r²SCAN+D3(BJ) run on VMo3S7Se [Cm], -1% uniaxial strain along [001] finished: average volume per atom = 17.8 Å³/atom
r²SCAN+rVV10 run on CaOsPtSi2 [I-4m2] finished: average volume per atom = 16.8 Å³/atom
SevenNet-0 (machine-learned potential) run on BC2Mo2Sc2 [P1] finished: average volume per atom = 13.8 Å³/atom
HSE06 hybrid DFT run on delta-Ni2Si, -2.25% equibiaxial strain in (100) finished: average volume per atom = 10.7 Å³/atom [lab value: unstrained Ni2Si (Pnma): volume 10.92 Å³/atom (diffraction)]
OFR2 run on Pd4Si3Sr2Zn [P-4m2] finished: average volume per atom = 18.5 Å³/atom
PET-OMat-S (machine-learned potential) run on WZn12 [Im-3] finished: average volume per atom = 15.9 Å³/atom
HSE06 hybrid DFT run on AsBaK [P-62m] finished: average volume per atom = 35.1 Å³/atom
r2SCAN meta-GGA run on Ba2Br2MgS2 [I4/mmm], +3.6% equibiaxial strain in (001) finished: average volume per atom = 30.8 Å³/atom
HISS run on Ag2SnTl3Zr2 [Fmmm] finished: average volume per atom = 21.4 Å³/atom
PET-OMat-S (machine-learned potential) run on Al4CuNi [P3m1] finished: average volume per atom = 14.2 Å³/atom
MACE-MPA-0 (machine-learned potential) run on NiW4 [I4/m], -1% equibiaxial strain in (001) finished: average volume per atom = 15.0 Å³/atom
Stillinger-Weber (force field) run on Cd6HgTe7 [I-4m2] finished: average volume per atom = 33.9 Å³/atom
rev-vdW-DF2 run on Mo2PtReSe8 [P2/m] finished: average volume per atom = 20.7 Å³/atom
GGA-PBEsol run on As3Ga4InN2 [R3m] finished: average volume per atom = 18.8 Å³/atom
HSE06 hybrid DFT run on AlAsGa6Sb6 [Imm2] finished: average volume per atom = 28.0 Å³/atom
BEEF-vdW run on As3La6PSe2 [C2/m] finished: average volume per atom = 29.3 Å³/atom
GGA-PBEsol run on GaRe5 [Cmmm] finished: average volume per atom = 14.5 Å³/atom
SevenNet-0+D3(BJ) (machine-learned potential) run on CO2 [Pnma] finished: average volume per atom = 13.8 Å³/atom [lab value: CO2 (Pa-3): volume 14.82 Å³/atom (150 K, diffraction)]
PET-MAD-S 1.6+D3(BJ) (machine-learned potential) run on Li2Rb2Te4Zr [C222] finished: average volume per atom = 34.4 Å³/atom
PET-MAD-S 1.6 (machine-learned potential) run on BaF2 [P63/mmc], at 16 GPa finished: average volume per atom = 14.2 Å³/atom [lab value: BaF2 (Fm-3m) at ambient pressure: volume 19.86 Å³/atom (diffraction)]
GGA-PBEsol run on Ti4IrNi3 [R-3m] finished: average volume per atom = 13.5 Å³/atom
r2SCAN meta-GGA run on Ag5Pt3 [Cmmm] finished: average volume per atom = 16.4 Å³/atom
r2SCAN meta-GGA run on CMoW [Pca21], uniaxially strained by -0.8% along [001] finished: average volume per atom = 12.4 Å³/atom
r2SCAN meta-GGA run on O4SnV [Pmc21] finished: average volume per atom = 12.1 Å³/atom
r2SCAN meta-GGA run on GeN2Zn [R3m] finished: average volume per atom = 11.6 Å³/atom [lab value: GeN2Zn (Pna21): volume 11.40 Å³/atom (diffraction)]
GGA-PBEsol run on BaHfPd2Sb2 [P-3m1] finished: average volume per atom = 23.9 Å³/atom
HSE06+D3 run on BiSbTe3 [R3m] finished: average volume per atom = 33.3 Å³/atom
GGA-PBEsol run on CaNPb2Sb [P4/mmm] finished: average volume per atom = 23.9 Å³/atom
HSE06 hybrid DFT run on CuO7ScV2 [C2] finished: average volume per atom = 13.0 Å³/atom
r2SCAN meta-GGA run on O6SnV2 [P-31m], ISPIN = 1 finished: average volume per atom = 10.4 Å³/atom
r²SCAN0 run on BiInLaSe4Tl [P2/m] finished: average volume per atom = 30.9 Å³/atom
PBEsol+D3(BJ)-ATM run on CKN [Cc], P = 2 GPa finished: average volume per atom = 19.3 Å³/atom